Computed values

crystal & space group & case & functional & remark & result & expt. \\
\hline
VNiC & P6̄2m & - & GGA-PBEsol & - & average volume per atom 8.8 A^3/atom & - \\
ordered Cd₀.₇₅Hg₀.₂₅S₀.₂₅Te₀.₇₅ & Pm & under an applied pressure of 6 GPa & optB86b-vdW & - & calculated bandgap energy 0.21 eV & - \\
HfTiCu & I4mm & - & HSE06 & - & average volume per atom 17.1 A^3/atom & - \\
Ca2Hf3O8 & C2/m & +0.75% shear strain between [100] and [010] & r²SCAN & - & average nearest-neighbor distance 2.104 Å; shortest Hf–neighbor distance in the first coordination shell 2.029 Å; maximum first-shell Hf–neighbour separation r_max 2.194 Å & - \\
ZnZr₃Ti₂ & P4/mmm & - & GGA-PBEsol & - & ΔH_f -0.05 eV per atom & - \\
MnPt₇ & I4/mmm & - & GGA-PBEsol & - & calculated bandgap energy 0.00 eV & - \\
Y₄LaAl₅ & P4/mmm & - & HSE06 & - & calculated bandgap energy 0.00 eV & - \\
CdIn₂GeSb₂As₂ & Fmm2 & - & GGA-PBEsol & - & G_VRH 22.85 GPa; E_Hill 59.52 GPa; highest Gamma-point phonon wavenumber of the calculated cell 229.9 1/cm; mixing energy relative to CdIn₂GeAs₄ and CdIn₂GeSb₄ in the I4̄2m structure 21.61 meV/atom; VRH Poisson's ratio 0.302; longitudinal sound velocity v_l (polycrystalline) 3.774 km/s & - \\
BaPb₂S₃ & Immm & - & BLYP & doubtful & CBM effective mass 0.29 m₀ & - \\
B₇N₅P₂ & I4̄m2 & under an applied pressure of 10 GPa & r²SCAN & - & average volume per atom 7.2 A^3/atom & - \\
SnHfO₃ & R3m & initialized in the R3c phase & RS-DDH & - & calculated bandgap energy 4.03 eV & - \\
delafossite silver indium oxide & R3̄m & - & LDA & - & lowest ω_opt(Γ) (< 0 if imaginary) 79.71 1/cm & - \\
MgBi2O4 & C2/m & - & r²SCAN & without LO-TO splitting & top zone-centre optical mode 535 1/cm & - \\
Mo2BSn & P63/mmc & - & rev-vdW-DF2 & - & density of states within about 0.2 eV of the Fermi energy 0.677 states/eV per atom & - \\
Ti₂GaN & R3̄m & under an applied pressure of 10 GPa & HSE06 & - & lowest ω_opt(Γ) (< 0 if imaginary) 148.0 1/cm & - \\
ScCoH₆ & R3̄m & - & GGA-PBEsol & doubtful: the gap is so narrow that the bands may be inverted & CBM effective mass 0.87 m₀ & - \\
MgYNi₂Si₂ & P3̄m1 & - & vdW-DF-C09 & - & density of states within about 0.2 eV of the Fermi energy 0.509 states/eV per atom & - \\
Ba₃Ga₂O₆ & I4/mmm & - & DSH & - & calculated minimum direct band gap 4.373 eV & - \\
scheelite-type strontium molybdate & I4₁/a & (100)-plane biaxial strain: +3% & r²SCAN & - & lattice parameter c 12.34 Å; volumetric mass density 4.540 g/cc; average nearest-neighbor distance 1.915 Å; shortest Mo–neighbor distance in the first coordination shell 1.773 Å; maximum first-shell Mo–neighbour separation r_max 1.779 Å; strain perpendicular to the (100) plane -2.716 % & unstrained SrMoO4 (I41/a): density = 4.662 g/cm³ (298 K); unstrained SrMoO4 (scheelite, I41/a): a = 5.396, c = 12.023 Å (303 K, X-ray powder diffraction) \\
bismuth sulfoiodide & C2/m & - & MACE-MPA-0+D3(BJ) (machine-learned potential) & - & ΔH_f -0.66 eV per atom & BiSI (Pnma): formation enthalpy = -121.7 kJ/mol (powder, 298 K, EMF of concentration cells) \\
Ca₂AgIn & Fm3̄m & - & HSE06 & - & lowest ω_opt(Γ) (< 0 if imaginary) 50.93 1/cm & - \\
Rb2In2PbSn & P4mm & - & HISS & - & calculated bandgap energy 0.00 eV & - \\
hexagonal titanium diboride & - & -2.25% [112̄0] uniaxial strain & GGA-PBEsol & - & lowest ω_opt(Γ) (< 0 if imaginary) 520.1 1/cm & - \\
ZrTiAs₂O & C2/m & - & PBEsol+DMFT & - & max. long-lived d moment (PM state) 0.038 μ_B; largest instantaneous d-electron local moment 1.490 μ_B; m*/m_band 1.083 & - \\
CsRbAuSb & P2₁/m & in the CsRbAgSb lattice & GGA-PBEsol & - & calculated minimum direct band gap 0.977 eV & - \\
ordered YTiGe₀.₅Si₀.₅ & P4mm & - & r²SCAN & - & ρλ along the c-axis 31.47 10⁻¹⁶ Ω m² & - \\
ordered Ga₁.₅Al₀.₅Se₀.₅Te₂.₅ & Cm & - & r²SCAN & - & mean Te–neighbor distance (2 nearest neighbors) 2.643 Å & - \\
LiZrIrPb & F4̄3m & - & PET-MAD-S 1.6 (machine-learned potential) & - & ΔH_f -0.50 eV per atom & - \\
ordered Hf₀.₅Zr₁.₅GeN & P3m1 & - & HISS & - & calculated bandgap energy 0.00 eV & - \\
SrLaCu & Cmcm & - & MACE-MPA-0 (machine-learned potential) & doubtful: it relaxed to a cell whose proportions differ from the given one's by over 8% & G_VRH 7.95 GPa; E_Hill 21.28 GPa; VRH Poisson's ratio 0.339; longitudinal sound velocity v_l (polycrystalline) 2.639 km/s; polycrystalline transverse sound velocity 1.304 km/s; elastic-constant Debye temperature T_D 134.1 K & - \\
SrAgP & P6₃/mmc & - & HSEsol & - & calculated minimum direct band gap 0.842 eV & - \\
KRbMg₃GeP₄ & P2 & +2.4% [001] uniaxial strain, lateral dimensions fixed & HSE06 & - & calculated minimum direct band gap 1.998 eV; strain energy per atom 1.507 meV/atom; σ_uniaxial (tensile > 0) 0.762 GPa & - \\